DFT results

DFT (LDA) gives chromium diantimonide (space group Pnn2, No. 34) a total magnetic moment per atom of 0.00 μB/atom. Experiment gives CrSb2 (I4/mcm) a saturation moment per atom of 0.4 μB (saturation moment).
N12 gives MoCo (space group R-3m) (remark: not the ground state) a total magnetic moment per atom of 0.13 μB/atom.
DFT-PBEsol predicts that Ti3Co4Ag (space group P3m1) has a total magnetic moment per atom of 0.63 μB/atom.
DFT-HSE06 gives Ca2IrGaO6 (space group C2/m) (-0.75% biaxial strain in the (010) plane) a total magnetic moment per atom of 0.20 μB/atom.
DFT-r2SCAN gives WFeNi6 intermetallic (space group P4/mmm, No. 123) a total magnetic moment per atom of 0.69 μB/atom.
mBEEF predicts that the zirconium rhenium telluride Zr2ReTe6 (space group C2/m, No. 12) (remark: doubtful) has a total magnetic moment per atom of 0.16 μB/atom.
DFT-PBEsol predicts that DyAgCu4 intermetallic (space group F-43m, No. 216) has a total magnetic moment per atom of 0.81 μB/atom. Measurements on DyAgCu4 (F-43m) find a saturation moment per atom of 1.47 μB (AuBe5 type, polycrystal, 4.2 K, extrapolated to infinite field, Faraday magnetization).
DFT-HSE06 gives β-manganese(II) pyrovanadate (space group C2/m, No. 12) ((001) biaxial strain, ε_∥ = -2.4%, ε_⊥ = 0) a total magnetic moment per atom of 0.91 μB/atom.
N12 predicts that K2PbMnV2O8 (space group P-3m1, No. 164) (lattice fixed to that of K2BaMnV2O8) has a total magnetic moment per atom of 0.36 μB/atom.
DFT-r2SCAN gives CoNi3In2 intermetallic (space group Cm, No. 8) a total magnetic moment per atom of 0.32 μB/atom.
PBEsol+SOC gives Cr3FeAl4 intermetallic (space group P4/mmm, No. 123) (remark: not the ground state) a total magnetic moment per atom of 1.10 μB/atom.
HSEsol gives the silver iron tin sulfide Ag2FeSnS4 (space group Fmm2, No. 42) ((001) plane strained biaxially by -1%) a total magnetic moment per atom of 0.00 μB/atom.
MGGAC gives Y4FeRuCo2 intermetallic (space group Pm, No. 6) ((010) plane strained biaxially by +1.5%) a total magnetic moment per atom of 0.43 μB/atom.
MS-B86bl gives Ir2Co8NiRh (space group C2) a total magnetic moment per atom of 1.37 μB/atom.
WC gives Co3GeSi (space group Cmcm, No. 63) (spins antiparallel between neighbouring (100) planes) a total magnetic moment per atom of 0.00 μB/atom.
r2SCAN+D3(BJ) gives K2CuC2O6 (space group Fdd2) (at 3 GPa) a total magnetic moment per atom of 0.09 μB/atom.
DFT-PBEsol gives the hafnium tantalum vanadium carbide Hf2TaV3C4 (space group P-3m1, No. 164) a total magnetic moment per atom of 0.19 μB/atom.
r2SCAN+rVV10 gives MoV3O8 (space group P2/m) a total magnetic moment per atom of 0.34 μB/atom.
vdW-DF-cx predicts that Mn2MoS4Se2 (space group P3m1) has a total magnetic moment per atom of 0.24 μB/atom.
HSEsol gives Fe7SnAl4 (space group P-3m1) a total magnetic moment per atom of 1.52 μB/atom.
DFT-PBEsol gives TiCo2Sn intermetallic (space group P4/mmm, No. 123) a total magnetic moment per atom of 0.36 μB/atom. Measurements on TiCo2Sn (L2_1 Heusler, Fm-3m) find a saturation moment per atom of 0.5 μB.
DFT-PBEsol predicts that the palladium iron telluride PdFe2Te4 (space group C2/m, No. 12) (parallel spins) has a total magnetic moment per atom of 0.30 μB/atom.
HSE06+D3(BJ) gives manganese disulphide (space group Fmm2, No. 42) a total magnetic moment per atom of 1.00 μB/atom.
SOGGA predicts that Co4NiCu3 intermetallic (space group R-3m, No. 166) has a total magnetic moment per atom of 0.87 μB/atom.
DFT (LDA) gives the lutetium ruthenium oxide Lu2Ru2O7 (space group Fd-3m, No. 227) a total magnetic moment per atom of 0.08 μB/atom.
DFT-r2SCAN predicts that CoPtPdNi5 intermetallic (space group P4/mmm, No. 123) (uniaxial strain ε = -1% along [110]) has a total magnetic moment per atom of 0.77 μB/atom.
DFT-PBEsol gives Pt2Ni9Ge (space group P4/mmm) a total magnetic moment per atom of 0.32 μB/atom.
MS-B86bl predicts that Hf3FeRh2 intermetallic (space group P4/mmm, No. 123) ((001) plane strained biaxially by -1.2%) (remark: doubtful) has a total magnetic moment per atom of 0.19 μB/atom.
DFT-r2SCAN gives the yttrium manganese zirconium sulfide Y2MnZrS6 (space group R3, No. 146) ((10-10) plane strained biaxially by +1.6%) a total magnetic moment per atom of 0.50 μB/atom.
PBE+U gives Ba2ScVO6 (space group Fm-3m) a total magnetic moment per atom of 0.00 μB/atom.
DFT (LDA) predicts that VSSe (space group Cm, No. 8) has a total magnetic moment per atom of 0.18 μB/atom.
DFT-PBEsol gives Cd2FeHgTe4 (space group Pmm2) (+2.25% uniaxial strain along [010]) a total magnetic moment per atom of 0.00 μB/atom.